First-principles data

crystal & symmetry & system & functional & remark & result & observed \\
\hline
La2Zr2O7 & C2/m & +1.5% biaxial strain in the (001) plane & r2SCAN meta-GGA & - & average volume per atom 18.4 Å³ per atom & unstrained La2Zr2O7 (Fd-3m): volume = 14.26 Å³/atom (diffraction) \\
CoNi2CuSn4 & P3m1 & - & DFT-LDA & - & average volume per atom 16.5 Å³ per atom & - \\
1T-niobium(IV) sulfide & P-3m1 & +2% axial strain in the [11-20] direction & vdW-DF & - & calculated bandgap 0.00 eV & unstrained NbS2 (P63/mmc): band gap = 0 eV (a metal, no gap) \\
indium(II) telluride & - & freestanding sheet, in the InSe lattice & HSE06@PBE & - & calculated E_g (direct) 2.527 eV & - \\
Ca2ZnO3 & Immm & - & rigid-ion Morse (force field) & without LO-TO splitting & ω_max(Γ) 556 cm-1 & - \\
beryllium monoxide & P42/mnm & - & DFT (PBEsol) & - & conduction-band effective mass 0.58 m_0 & - \\
MnAu4Mg3 & I4/mmm & +0.75% isotropic strain within the (001) plane & DFT (PBEsol) & - & perpendicular strain ε_⊥ along the (001) normal -0.959 % & - \\
SnTi2SSe5 & P3m1 & - & r2SCAN+rVV10 & - & D_calc 5.107 g/cm³; ⟨d_NN⟩ 2.578 Å; lattice parameter along the a axis 3.635 Å; c lattice constant 18.23 Å; ⟨d⟩ from the Sn site to its 6 NNs 2.663 Å & - \\
Ba2MgB2O6 & R-3m & - & HSE06+BSE & - & binding energy of the lowest zero-momentum exciton 0.688 eV; n(589 nm) with excitonic effects 1.899 & - \\
In3B2As2Sb3 & Cm & - & r2SCAN meta-GGA & - & ⟨d⟩ from the B site to its 4 NNs 2.322 Å & - \\
MgMnRu4Ga2 & P4/mmm & - & GAM & doubtful & average volume per atom 14.1 Å³ per atom & - \\
Ru4Cu & I4/m & - & DFT-LDA & - & D(E) averaged from about 0.2 eV below to about 0.2 eV above E_F 1.277 states/eV per atom & - \\
CaTi2In4 & I4/mmm & - & r2SCAN meta-GGA & - & calculated bandgap 0.00 eV & - \\
Ni7Sb & Fm-3m & - & PET-OMat-S (machine-learned potential) & - & average volume per atom 11.8 Å³ per atom & - \\
CaC4O4 & I41/amd & +1.6% uniaxial strain along [100], other dimensions held & HSE06 hybrid DFT & - & ⟨d_NN⟩ 1.367 Å; min. C–1NN distance 1.204 Å; distance from carbon to the furthest atom in its first coordination sphere 1.256 Å & - \\
RhCu5 & Cmmm & - & r2SCAN meta-GGA & - & bulk modulus B 179 GPa & - \\
TiRuPtZn & F-43m & - & MACE-MPA-0 (machine-learned potential) & - & average volume per atom 14.4 Å³ per atom & - \\
Fe2CoNiGe8 & Immm & -1.6% isotropic strain within the (010) plane & PBEsol+DMFT & - & largest lasting magnetic moment of any d shell in the paramagnetic regime 0.434 μB; largest instantaneous d-shell moment m_inst 1.662 μB; quasiparticle mass renormalization 1.439 & - \\
Ru2IrCo3Ni2 & Pmmm & - & DFT (PBEsol) & - & ΔE_f 0.12 eV per atom & - \\
V4Mo3Rh & P4/mmm & - & DFT (PBEsol) & - & reflectance (589 nm) 63.96 %; index of refraction n for 193 nm light 0.782 & - \\
Al4GaNP4 & Imm2 & +2% axial strain in the [001] direction & DFT (PBEsol) & - & average volume per atom 18.3 Å³ per atom & - \\
Ti2TaRu & Ama2 & - & DFT (PBEsol) & - & D(E) averaged from about 0.2 eV below to about 0.2 eV above E_F 1.188 states/eV per atom & - \\
Ti2Mo8AlNi & P-1 & - & EAM (force field) & - & average volume per atom 15.7 Å³ per atom & - \\
HfSSe & P2 & - & r2SCAN meta-GGA & - & calculated bandgap 1.69 eV & - \\
GeSi4C7 & Amm2 & - & DFT-LDA & - & D(E) averaged from about 0.4 eV below to about 0.4 eV above E_F 0.210 states/eV per atom & - \\
Ta2W3Mo2 & R-3m & +2% biaxial strain in the (0001) plane & AM05 & - & D(E) averaged from about 0.2 eV below to about 0.2 eV above E_F 0.417 states/eV per atom & - \\
La3Ni2Sn7 & Cmmm & - & SevenNet-0 (machine-learned potential) & - & average volume per atom 25.1 Å³ per atom & - \\
cadmium carbodiimide & R-3m & -2.4% isotropic strain within the (0001) plane & HSE06 hybrid DFT & - & perpendicular strain ε_⊥ along the (0001) normal 1.438 % & - \\
Sc3Hf2ZrIr6 & Cmmm & - & LDA+SOC & - & ΔE_f -0.94 eV per atom & - \\
GaSCl & P3m1 & - & DFT-LDA & doubtful: it includes the strain energy of another functional's geometry & energy difference ΔE with respect to the R3m phase 1.41 meV atom⁻¹ & - \\
CdZn4Se2Te3 & C2/m & at a pressure of 1.5 GPa & DFT (PBEsol) & - & average volume per atom 21.5 Å³ per atom & - \\
Ga3Al2N4P & Cm & - & r2SCAN meta-GGA & - & conduction-band effective mass 0.22 m_0 & - \\